First-principles data

WC gives Li₂MgH₄ (#139) a cell volume per atom of 10.5 Å³ per atom. revTPSS gives Nb₂Ru (#139) a cell volume per atom of 16.3 Å³ per atom. WC gives molybdenum monophosphide (#187) a cell volume per atom of 14.3 Å³ per atom. In the lab, it shows a volume of 14.35 Å³/atom (diffraction). r2SCAN gives VCrB₂ (#38) (at a pressure of 10 GPa) a cell volume per atom of 8.3 Å³ per atom.